First-principles data

r2SCAN+rVV10 run on Nb2MoO6 (space group P-31m) finished: volume per atom = 11.6 Å3/atom
r2SCAN run on D022 NbNi3 finished: volume per atom = 12.1 Å3/atom; vs measured: volume 12.14 Å³/atom (diffraction)